DFT results

Crystal; Space group; Case; Functional; Remark; Result; observed
ScInN2; P4/mmm; -; SevenNet-0 (machine-learned potential); -; minimum optical phonon frequency ω_min at the Γ point (imaginary modes negative) 152.8 cm⁻¹; -
MnZrO3; R3c; -; DFT-PBEsol; not the ground state; m_e* 2.16 m_0; -
4H-ZnS; -; -; hybrid DFT (HSE06); -; calculated band gap 3.19 eV; band gap 3.85 eV (4H)
Mg2Cd3HgTe6; Cm; +3% biaxial strain parallel to (100); DFT (LDA); -; calculated band gap 0.52 eV; -
GaAl2P3; Cmc21; Cmc21-ordered, unlike-pair fraction 33%; DFT-PBE; -; calculated minimum direct band gap 1.785 eV; -
MgCuSe2; P3m1; shear strain of +3% between the [11-20] and [0001] directions; PW91; -; "D(E_F) 0.606 states/eV per atom; ⟨v_F⟩ 3.216 10⁵ m/s"; -
K4SrSe2F2; P4/mmm; uniaxially strained by -1.2% along [001]; DFT (LDA); -; calculated band gap 1.00 eV; -
LiFeAs; P4/nmm; keeping the LiFeP lattice; DFT (r2SCAN); -; "mean nearest-neighbour (NN) spacing 2.375 Å; average nearest-neighbor distance at the 4-coordinate As site 2.394 Å"; -
MoS2; -; 2D form, uniaxial strain ε_yy = +0.5%, y in-plane and ⊥ shortest lattice vector; DFT-PBE; -; E_vac − E_CBM 4.28 eV; -
Al2O2Se; I4/mmm; -; DFT (LDA); -; ΔE_f -2.06 eV/atom; -
ZrHf3O8; C222; -; DFT (r2SCAN); doubtful: it includes the strain energy of another functional's geometry; ΔE_f -3.75 eV/atom; -
TiW6; Fmmm; -; DFT (r2SCAN); -; electronic DOS in a window of about ±0.2 eV centered on the Fermi energy 0.573 states/eV per atom; -
Sn2SiGeO8; Pmmm; +1% biaxial strain in the (001) plane, other dimensions held; DFT-PBEsol; -; "mean nearest-neighbour (NN) spacing 1.920 Å; shortest Sn–neighbor distance in the first coordination shell 1.981 Å; largest Sn–ligand distance in the first coordination shell 2.074 Å"; -
InAl3O6; Cm; -; SevenNet-l3i5 (machine-learned potential); -; "VRH shear modulus G 54.38 GPa; polycrystalline Young's modulus (Hill) 145.8 GPa; Poisson's ratio (Voigt–Reuss–Hill average) 0.341; isotropic aggregate V_P 7.073 km/s; transverse elastic wave velocity in the polycrystal 3.477 km/s; θ_D from elastic constants 526.4 K"; -
LaInSb; I41md; -; revPBE; -; electronic DOS in a window of about ±0.2 eV centered on the Fermi energy 0.444 states/eV per atom; -
Pb2BiTaO6; Amm2; +1% biaxial strain parallel to (001); DFT-PBEsol; -; "length of lattice vector a 8.147 Å; unit cell dimension b 6.394 Å; c-axis length 6.405 Å; ρ 8.961 g cm⁻³; mean nearest-neighbour (NN) spacing 2.073 Å; shortest Ta–neighbor distance in the first coordination shell 1.850 Å"; -
Mn2PAs; Pmc21; -; DFT-PBE; -; "length of lattice vector a 3.304 Å; unit cell dimension b 5.960 Å; c-axis length 5.327 Å; ρ 6.830 g cm⁻³; mean nearest-neighbour (NN) spacing 2.303 Å; shortest As–neighbor distance in the first coordination shell 2.350 Å"; -
L12 LaPd3; Pm-3m; -3% biaxial strain in the (001) plane; DFT-PBEsol; -; "ρ 10.97 g cm⁻³; mean nearest-neighbour (NN) spacing 2.847 Å; shortest La–neighbor distance in the first coordination shell 2.847 Å; largest La–ligand distance in the first coordination shell 2.937 Å; strain along the (001) plane normal 3.074 %"; -
gamma-TeO2; -; -0.75% biaxial strain parallel to (001); DFT-PBE; -; mean atomic volume 16.6 Å³/atom; unstrained TeO2 (P212121): volume 15.23 Å³/atom (diffraction)
GeSSe; -; 2D form, both in-plane lattice constants changed by +1%; DFT-PBE; doubtful; E_vac − E_CBM 5.99 eV; -
w-AlN; -; uniaxially strained by -0.8% along [11-20]; PET-MAD-S 1.6 (machine-learned potential); -; "E_strained − E_unstrained 0.650 meV/atom; stress along the uniaxial loading direction (positive for tension) -2.609 GPa"; -
NiAg; R-3m; -; DFT-PBEsol; doubtful; total magnetic moment per atom 0.14 μB per atom; -
Ni5Zn2Al3; P4/mmm; -1% biaxial strain in the (100) plane; PET-OMAD-S (machine-learned potential); -; mean atomic volume 11.6 Å³/atom; -
TiPtS4; P2/m; -; PBE+D3(BJ); -; mean atomic volume 18.2 Å³/atom; -
HgZnS2; P3m1; +1% biaxial strain parallel to (10-10); Stillinger-Weber (force field); -; mean atomic volume 22.5 Å³/atom; -
PdHgPb4; I422; -; rSCAN; -; mean atomic volume 26.2 Å³/atom; -
Sn2CGe; Cm; -; DFT (r2SCAN); -; mean atomic volume 21.8 Å³/atom; -
Ca2CuO2Cl2; I4/mmm; -; DFT (LDA); doubtful: it includes the strain energy of another functional's geometry; ΔE_f -2.36 eV/atom; -
ScGe2GaTe5; P3m1; -; PET-OMat-S (machine-learned potential); doubtful: it includes the strain energy of another functional's geometry; ΔE_f -0.42 eV/atom; -
Pt7Ag; Fm-3m; -; GFN1-xTB (tight binding); without LO-TO splitting; ω_max(Γ) 181 cm⁻¹; -
LuScSi2O7; C2; +2.4% biaxial strain in the (100) plane; MACE-MPA-0 (machine-learned potential); -; mean atomic volume 12.6 Å³/atom; -
Zn2SSe; P3m1; +1% uniaxial strain along [11-20]; DFT (LDA); -; mean atomic volume 20.0 Å³/atom; -